{"compound": "CaIrCuSi2", "space_group": "I-4m2", "method": "r2SCAN", "ρ_calc [g/cm3]": 7.130, "mean NN distance [Å]": 2.536, "cell length a [Å]": 4.057, "cell length c [Å]": 9.963, "average Ir-site bond length (4 nearest neighbors) [Å]": 2.389}
{"compound": "A15 V3Pd", "space_group": "Pm-3n", "method": "r2SCAN", "ρ_calc [g/cm3]": 7.853, "mean NN distance [Å]": 2.464, "cell length a [Å]": 4.786, "average Pd-site bond length (12 nearest neighbors) [Å]": 2.676, "lab value": "a = 4.816 Å (diffraction)"}
{"compound": "SbTe", "space_group": "I4/mmm", "method": "PBEsol", "ρ_calc [g/cm3]": 6.782, "mean NN distance [Å]": 3.018, "cell length a [Å]": 6.236, "cell length c [Å]": 6.279, "mean distance between the Sb site and its first-shell neighbors [Å]": 2.916}
{"compound": "CsRb2NaF4", "space_group": "Imm2", "method": "r2SCAN", "ρ_calc [g/cm3]": 3.872, "mean NN distance [Å]": 2.461, "cell length a [Å]": 3.825, "b lattice parameter [Å]": 6.667, "cell length c [Å]": 13.55, "average Na-site bond length (4 nearest neighbors) [Å]": 2.214}
{"compound": "BaAuInGe2", "space_group": "I-4m2", "method": "r2SCAN", "ρ_calc [g/cm3]": 8.093, "mean NN distance [Å]": 2.846, "cell length a [Å]": 4.722, "cell length c [Å]": 10.94, "average In-site bond length (4 nearest neighbors) [Å]": 2.775}
{"compound": "Ti2WAl5", "space_group": "Pmm2", "method": "r2SCAN", "ρ_calc [g/cm3]": 5.542, "mean NN distance [Å]": 2.707, "cell length a [Å]": 3.845, "b lattice parameter [Å]": 4.069, "cell length c [Å]": 7.937, "average W-site bond length (12 nearest neighbors) [Å]": 2.782}
{"compound": "Cd3Ga3Te2SeI3", "space_group": "P31m", "method": "HSE06+D3", "ρ_calc [g/cm3]": 5.313, "mean NN distance [Å]": 2.659, "cell length a [Å]": 7.053, "cell length c [Å]": 9.149, "mean distance between the Cd site and its first-shell neighbors [Å]": 2.564}
{"compound": "HfTaNiSi3", "space_group": "Amm2", "method": "r2SCAN", "ρ_calc [g/cm3]": 9.144, "mean NN distance [Å]": 2.515, "cell length a [Å]": 3.625, "b lattice parameter [Å]": 3.720, "cell length c [Å]": 13.53, "average Ta-site bond length (10 nearest neighbors) [Å]": 2.650}
{"compound": "MgTi2Ta", "space_group": "Cmmm", "method": "r2SCAN", "ρ_calc [g/cm3]": 6.736, "mean NN distance [Å]": 2.792, "cell length a [Å]": 3.484, "b lattice parameter [Å]": 4.528, "cell length c [Å]": 9.405, "average Ti-site bond length (12 nearest neighbors) [Å]": 3.018}
{"compound": "CdSb2", "space_group": "Pna21", "method": "r2SCAN", "ρ_calc [g/cm3]": 5.472, "mean NN distance [Å]": 2.809, "cell length a [Å]": 11.20, "b lattice parameter [Å]": 6.227, "cell length c [Å]": 6.193, "average Sb-site bond length (2 nearest neighbors) [Å]": 2.814}
{"compound": "Sc6Cr2InS3", "space_group": "C2/m", "method": "r2SCAN", "remark": "not the ground state", "ρ_calc [g/cm3]": 3.993, "mean NN distance [Å]": 2.671, "cell length a [Å]": 6.028, "b lattice parameter [Å]": 10.46, "cell length c [Å]": 7.972, "angle β between the conventional lattice vectors a and c [degrees]": 104.7}
{"compound": "TaNbV3", "space_group": "Cm", "method": "r2SCAN", "ρ_calc [g/cm3]": 9.281, "mean NN distance [Å]": 2.608, "cell length a [Å]": 9.885, "b lattice parameter [Å]": 3.120, "cell length c [Å]": 6.856, "angle β between the conventional lattice vectors a and c [degrees]": 133.8}
{"compound": "Cd4S2SeTe", "space_group": "P-4m2", "method": "r2SCAN", "ρ_calc [g/cm3]": 5.243, "mean NN distance [Å]": 2.611, "cell length a [Å]": 4.336, "cell length c [Å]": 12.14, "average Cd-site bond length (4 nearest neighbors) [Å]": 2.649}
{"compound": "Li2RuBr6", "space_group": "R-3", "method": "r²SCAN+rVV10", "ρ_calc [g/cm3]": 4.482, "mean NN distance [Å]": 2.533, "cell length a [Å]": 6.506, "cell length c [Å]": 18.02, "average Li-site bond length (6 nearest neighbors) [Å]": 2.669}
{"compound": "Hf2Ta3MoC6", "space_group": "P-3m1", "method": "r2SCAN", "ρ_calc [g/cm3]": 12.98, "mean NN distance [Å]": 2.237, "cell length a [Å]": 3.184, "cell length c [Å]": 15.56, "average Mo-site bond length (6 nearest neighbors) [Å]": 2.221}
{"compound": "Mg3BiI3", "space_group": "Pm", "method": "PBEsol", "ρ_calc [g/cm3]": 3.946, "mean NN distance [Å]": 2.790, "cell length a [Å]": 7.515, "b lattice parameter [Å]": 4.705, "cell length c [Å]": 7.886, "angle β between the conventional lattice vectors a and c [degrees]": 90.64}